{"compound": "tetragonal YNbO₄ (yttrium niobate)", "space_group": "I4₁/amd, no. 141", "method": "r²SCAN+D3(BJ)-ATM", "calculated smallest direct gap [eV]": 4.607, "observed": "YNbO4 (monoclinic fergusonite, C2/c): band gap 4.55 eV (powder, UV-vis diffuse reflectance)"}
{"compound": "tetragonal Rb₂MnCl₄Br₂", "space_group": "I4/mmm, no. 139", "method": "PET-OMat-S (machine-learned potential)", "elastic constant C44 [GPa]": 5.49, "Poisson's ratio (Hill average)": 0.299, "longitudinal speed of sound in a polycrystal [km/s]": 2.343, "transverse speed of sound in a polycrystal [km/s]": 1.255, "elastic Debye temperature [K]": 133.2}
{"compound": "InPb", "space_group": "P4/mmm", "system": "on the lattice of InSn", "method": "HISS", "remark": "without LO-TO splitting", "highest zone-center phonon frequency [cm⁻¹]": 83}
{"compound": "tetragonal W₃IrPt₂", "space_group": "P4/mmm, no. 123", "method": "rev-vdW-DF2", "formation energy [eV per atom]": -0.2}
{"compound": "cubic Sr₄Al₆O₁₂Te", "space_group": "I4̄3m, no. 217", "method": "MACE-MPA-0 (machine-learned potential)", "remark": "without LO-TO splitting", "highest zone-center phonon frequency [cm⁻¹]": 908}
{"compound": "tetragonal TaPd", "space_group": "P4/mmm, no. 123", "method": "r2SCAN", "elastic constant C13 [GPa]": 156.5, "elastic constant C33 [GPa]": 358.0, "elastic constant C44 [GPa]": 119.6, "Poisson's ratio (Hill average)": 0.343, "longitudinal speed of sound in a polycrystal [km/s]": 4.701, "transverse speed of sound in a polycrystal [km/s]": 2.298}
{"compound": "trigonal Cs₂LiInCl₆", "space_group": "P3̄m1, no. 164", "system": "uniaxial strain ε = +1.5% along [11̄00]", "method": "PET-OMat-S (machine-learned potential)", "energy relative to the unstrained cell [meV/atom]": 0.419, "uniaxial stress, positive in tension [GPa]": 0.278}
{"compound": "tetragonal TaCu₂", "space_group": "I4/mmm, no. 139", "method": "TPSS", "density of states within about 0.2 eV of the Fermi level [states/eV per atom]": 0.802, "mean Fermi velocity [10⁵ m/s]": 5.345}
{"compound": "W2Ta2Si7Ge", "space_group": "I4mm", "method": "HSEsol", "density of states within about 0.4 eV of the Fermi level [states/eV per atom]": 0.175}
{"compound": "Ta4Nb4NiPd3", "space_group": "I4mm", "system": "at 1.5 GPa", "method": "HSE06", "density of states within about 0.4 eV of the Fermi level [states/eV per atom]": 0.616}
{"compound": "tetragonal TiRuIr₆", "space_group": "P4/mmm, no. 123", "method": "HSE06", "volume [Å³ per atom]": 14}
{"compound": "trigonal CsNaCdS₂", "space_group": "P3m1, no. 156", "method": "r2SCAN", "mean electron effective mass [electron masses]": 0.24}